Formula; Space group; Case; Theory; Largest spin moment on one atom [μB]; experimental value
CrB2O4F; P32; -; r2SCAN meta-GGA; 2.920; -
Na3CoNi4O8; C2/m; -; r2SCAN meta-GGA; 1.600; -
Fe2OSe; Cmmm; +1% biaxial strain in the (001) plane; optB86b-vdW+U; 3.498; -
Ruddlesden–Popper Ca3Mn2O7; Cmc2_1; -; DFT (PBEsol); 2.629; -
HgNiC2O6; R-3; -; PBE+U; 1.810; -
cubic perovskite SrMnO3; -; -; optB88-vdW; 2.328; ordered moment 2.6 μB (for Mn, 77 K, neutron diffraction)
GdMoRe3Si2; Pnnm; -; PBE+U; 6.890; -
CoNiTi2O6; R3; -; revPBE; 2.458; -